Simulation summary

trigonal Al1 Ba1 H1 Si1 [P3m1], +2% biaxial strain in the (10-10) plane
functional: PBEsol
mean atomic volume: 21.0 A^3/atom

monoclinic silver diphosphide [P21/c]
functional: PBEsol
mean atomic volume: 18.3 A^3/atom
expt.: volume 18.76 Å³/atom (diffraction)